Calculated properties

According to DFT (PBE), Ca₃Zn₆As₃Bi₂P [P31m, trigonal] has a mass density of 5.646 g/cm3, an average distance from each atom to its closest neighbor of 2.648 angstrom, an a-axis length of 7.477 angstrom, a cell length c of 7.206 angstrom, a Bi–neighbour distance averaged over the 4 closest atoms of 2.781 angstrom and a P–neighbour distance averaged over the 4 closest atoms of 2.465 angstrom.
At the DFT (PBEsol) level, HfGeZrTiO8 [Pm] shows a mass density of 6.366 g/cm3, an average distance from each atom to its closest neighbor of 1.969 angstrom, an a-axis length of 4.667 angstrom, a cell length b of 3.090 angstrom, a cell length c of 9.375 angstrom and a β (conventional cell) of 90.55 degrees.
According to PBE+D3(BJ), PdTa₂S₄TeSe [Cm, monoclinic] has a mass density of 7.303 g/cm3, an average distance from each atom to its closest neighbor of 2.465 angstrom, an a-axis length of 12.13 angstrom, a cell length b of 3.270 angstrom, a cell length c of 10.22 angstrom and a β (conventional cell) of 115.8 degrees.
At the DFT (PBE) level, K₂BiSbO₆ [R3, rhombohedral] shows a mass density of 4.924 g/cm3, an average distance from each atom to its closest neighbor of 2.171 angstrom, an a-axis length of 5.638 angstrom, a cell length c of 18.56 angstrom, a Sb–neighbour distance averaged over the 6 closest atoms of 2.041 angstrom and a Bi–neighbour distance averaged over the 6 closest atoms of 2.158 angstrom.
According to DFT (PBEsol), MgCd₃O₄ [P4̄3m, cubic] has a mass density of 5.860 g/cm3, an average distance from each atom to its closest neighbor of 2.063 angstrom, an a-axis length of 4.941 angstrom, a Cd–neighbour distance averaged over the 4 closest atoms of 2.196 angstrom and a Mg–neighbour distance averaged over the 4 closest atoms of 1.983 angstrom.
At the DFT (r2SCAN) level, BiSeBr [Pnma, orthorhombic] shows a mass density of 6.366 g/cm3, an average distance from each atom to its closest neighbor of 2.845 angstrom, an a-axis length of 8.077 angstrom, a cell length b of 4.118 angstrom, a cell length c of 11.54 angstrom and a Br–neighbour distance averaged over the 2 closest atoms of 3.060 angstrom. In the lab, it shows a density of 6.94 g/cm³ (298 K, X-ray) and a = 8.214, b = 4.108, c = 10.477 Å (powder XRD, on the paper's own axes).
At the DFT (PBEsol) level, Ti3Ni3BSi2 [P-62m] shows a mass density of 5.956 g/cm3, an average distance from each atom to its closest neighbor of 2.370 angstrom, an a-axis length of 6.834 angstrom, a cell length c of 2.665 angstrom, a Ti–neighbour distance averaged over the 2 closest atoms of 2.214 angstrom and a Ni–neighbour distance averaged over the 2 closest atoms of 2.495 angstrom.
According to DFT (PBEsol), SnPbSi₄Ge₆ [Cm, monoclinic] has a mass density of 5.098 g/cm3, an average distance from each atom to its closest neighbor of 2.436 angstrom, an a-axis length of 7.053 angstrom, a cell length b of 12.17 angstrom, a cell length c of 7.052 angstrom and a β (conventional cell) of 109.9 degrees.
At the DFT (PBE) level, Si₇Ge [Cm, monoclinic] shows a mass density of 2.677 g/cm3, an average distance from each atom to its closest neighbor of 2.372 angstrom, an a-axis length of 14.46 angstrom, a cell length b of 3.883 angstrom, a cell length c of 6.713 angstrom and a β (conventional cell) of 117.6 degrees.
At the DFT (PBEsol) level, InGaAs₂ [Pmc2₁, orthorhombic] shows a mass density of 5.487 g/cm3, an average distance from each atom to its closest neighbor of 2.496 angstrom, an a-axis length of 4.128 angstrom, a cell length b of 7.189 angstrom, a cell length c of 6.820 angstrom and an As–neighbour distance averaged over the 4 closest atoms of 2.544 angstrom.
At the DFT (r2SCAN) level, Ta4Fe4Bi3Sb [P-43m] shows a mass density of 12.98 g/cm3, an average distance from each atom to its closest neighbor of 2.592 angstrom, an a-axis length of 6.009 angstrom, a Sb–neighbour distance averaged over the 4 closest atoms of 2.572 angstrom and a Bi–neighbour distance averaged over the 4 closest atoms of 2.612 angstrom.
According to DFT (PBE), MgCdZn₂Sn₂O₈ [Pm, monoclinic] has a mass density of 5.899 g/cm3, an average distance from each atom to its closest neighbor of 2.000 angstrom, an a-axis length of 5.226 angstrom, a cell length b of 3.245 angstrom, a cell length c of 10.51 angstrom and a β (conventional cell) of 90.25 degrees.
At the DFT (PBE) level, TaV₂NbO₁₀ [Amm2, orthorhombic] shows a mass density of 3.993 g/cm3, an average distance from each atom to its closest neighbor of 1.775 angstrom, an a-axis length of 7.000 angstrom, a cell length b of 6.971 angstrom, a cell length c of 9.132 angstrom and a Ta–neighbour distance averaged over the 5 closest atoms of 1.943 angstrom.
At the DFT (PBEsol) level, ilmenite-type MgTiO₃ shows a mass density of 3.912 g/cm3, an average distance from each atom to its closest neighbor of 1.901 angstrom, an a-axis length of 5.050 angstrom, a cell length c of 13.85 angstrom and a Ti–neighbour distance averaged over the 6 closest atoms of 1.980 angstrom. In experiments on it, the density is 4 g/cm³ (hexagonal, approximate) and a = 5.054, c = 13.898 Å (ilmenite, ceramic, hexagonal setting, X-ray diffraction).
At the DFT (PBE) level, V₃CrTe₆ [R3̄, rhombohedral] shows a mass density of 6.430 g/cm3, an average distance from each atom to its closest neighbor of 2.748 angstrom, an a-axis length of 6.860 angstrom, a cell length c of 18.45 angstrom, a V–neighbour distance averaged over the 6 closest atoms of 2.765 angstrom and a Cr–neighbour distance averaged over the 6 closest atoms of 2.741 angstrom.
According to PBE+D3(BJ), Al3GaTeSe3 [Cm] has a mass density of 4.118 g/cm3, an average distance from each atom to its closest neighbor of 2.486 angstrom, an a-axis length of 16.53 angstrom, a cell length b of 3.830 angstrom, a cell length c of 6.612 angstrom and a β (conventional cell) of 97.12 degrees.
At the DFT (PBE) level, ZnCdC₂O₆ [R3̄, rhombohedral] shows a mass density of 4.547 g/cm3, an average distance from each atom to its closest neighbor of 1.488 angstrom, an a-axis length of 4.858 angstrom, a cell length c of 15.96 angstrom, a Cd–neighbour distance averaged over the 6 closest atoms of 2.346 angstrom and a Zn–neighbour distance averaged over the 6 closest atoms of 2.138 angstrom.
According to rev-vdW-DF2, Ge2ScBiSb2Te8 [R3m] has a mass density of 6.309 g/cm3, an average distance from each atom to its closest neighbor of 2.952 angstrom, an a-axis length of 4.266 angstrom, a cell length c of 83.33 angstrom, a Bi–neighbour distance averaged over the 6 closest atoms of 3.154 angstrom and a Sc–neighbour distance averaged over the 6 closest atoms of 2.961 angstrom.
At the DFT (r2SCAN) level, TiVO₄ [Pnc2, orthorhombic] shows a mass density of 4.525 g/cm3, an average distance from each atom to its closest neighbor of 1.876 angstrom, an a-axis length of 4.845 angstrom, a cell length b of 4.501 angstrom, a cell length c of 5.479 angstrom and a Ti–neighbour distance averaged over the 7 closest atoms of 2.123 angstrom.
At the DFT (PBE) level, ScGa₃O₆ [R3, rhombohedral] shows a mass density of 5.496 g/cm3, an average distance from each atom to its closest neighbor of 1.967 angstrom, an a-axis length of 5.142 angstrom, a cell length c of 13.86 angstrom, a Sc–neighbour distance averaged over the 6 closest atoms of 2.129 angstrom and a Ga–neighbour distance averaged over the 6 closest atoms of 2.041 angstrom.
According to DFT (PBE), MnCoBi₄ [P2/m, monoclinic] has a mass density of 10.56 g/cm3, an average distance from each atom to its closest neighbor of 2.672 angstrom, an a-axis length of 5.935 angstrom, a cell length b of 3.663 angstrom, a cell length c of 6.871 angstrom and a β (conventional cell) of 90.05 degrees.
According to r2SCAN+D3(BJ), AlInB₆N₄P₄ [Pm, monoclinic] has a mass density of 3.022 g/cm3, an average distance from each atom to its closest neighbor of 1.710 angstrom, an a-axis length of 5.416 angstrom, a cell length b of 3.026 angstrom, a cell length c of 13.06 angstrom and a β (conventional cell) of 97.27 degrees.
At the DFT (PBEsol) level, YRh₅ [P6/mmm, hexagonal] shows a mass density of 10.23 g/cm3, an average distance from each atom to its closest neighbor of 2.649 angstrom, an a-axis length of 5.148 angstrom, a cell length c of 4.267 angstrom and a Rh–neighbour distance averaged over the 6 closest atoms of 2.590 angstrom. In experiments on it, a = 5.141, c = 4.294 Å (diffraction).
At the DFT (PBEsol) level, HfTi2Nb3C6 [C2/m] shows a mass density of 7.965 g/cm3, an average distance from each atom to its closest neighbor of 2.178 angstrom, an a-axis length of 13.63 angstrom, a cell length b of 3.135 angstrom, a cell length c of 6.265 angstrom and a β (conventional cell) of 103.1 degrees.
At the DFT (PBE) level, HfZrGe2O8 [I-4] shows a mass density of 7.054 g/cm3, an average distance from each atom to its closest neighbor of 1.853 angstrom, an a-axis length of 4.900 angstrom, a cell length c of 10.64 angstrom, a Hf–neighbour distance averaged over the 8 closest atoms of 2.205 angstrom and a Zr–neighbour distance averaged over the 8 closest atoms of 2.222 angstrom.
According to DFT (PBEsol), Cd₂P₃Cl [C2/c, monoclinic] has a mass density of 4.453 g/cm3, an average distance from each atom to its closest neighbor of 2.379 angstrom, an a-axis length of 7.964 angstrom, a cell length b of 8.971 angstrom, a cell length c of 7.511 angstrom and a β (conventional cell) of 101.0 degrees. Experimentally, it has a = 7.969, b = 8.984, c = 7.554 Å (on the paper's own axes).
According to rVV10, Ge₂Sc₂Te₅ [P3̄m1, trigonal] has a mass density of 5.414 g/cm3, an average distance from each atom to its closest neighbor of 2.957 angstrom, an a-axis length of 4.235 angstrom, a cell length c of 17.25 angstrom and a Sc–neighbour distance averaged over the 3 closest atoms of 2.869 angstrom.
At the DFT (PBEsol) level, Cd₄SnSiO₈ [F4̄3m, cubic] shows a mass density of 6.741 g/cm3, an average distance from each atom to its closest neighbor of 1.942 angstrom, an a-axis length of 8.937 angstrom and a Cd–neighbour distance averaged over the 6 closest atoms of 2.306 angstrom.
At the DFT (r2SCAN) level, Ba₂Ti₂S₅O [I4/mmm, tetragonal] shows a mass density of 4.376 g/cm3, an average distance from each atom to its closest neighbor of 2.454 angstrom, an a-axis length of 6.953 angstrom, a cell length c of 8.581 angstrom, an O–neighbour distance averaged over the 2 closest atoms of 1.925 angstrom and a S–neighbour distance averaged over the 2 closest atoms of 2.448 angstrom.
According to DFT (PBEsol), InGaAl₂Se₂S₄ [Pm, monoclinic] has a mass density of 3.635 g/cm3, an average distance from each atom to its closest neighbor of 2.342 angstrom, an a-axis length of 5.838 angstrom, a cell length b of 3.698 angstrom, a cell length c of 11.10 angstrom and a β (conventional cell) of 90.44 degrees.
At the DFT (PBEsol) level, Ba4Zr2SnPbO12 [I4/mmm] shows a mass density of 7.056 g/cm3, an average distance from each atom to its closest neighbor of 2.250 angstrom, an a-axis length of 5.940 angstrom, a cell length c of 16.67 angstrom, a Sn–neighbour distance averaged over the 6 closest atoms of 2.057 angstrom and a Pb–neighbour distance averaged over the 6 closest atoms of 2.142 angstrom.
At the DFT (PBEsol) level, MgZnS2 [Cm] shows a mass density of 3.061 g/cm3, an average distance from each atom to its closest neighbor of 2.352 angstrom, an a-axis length of 6.760 angstrom, a cell length b of 11.71 angstrom, a cell length c of 6.324 angstrom and a β (conventional cell) of 90.00 degrees.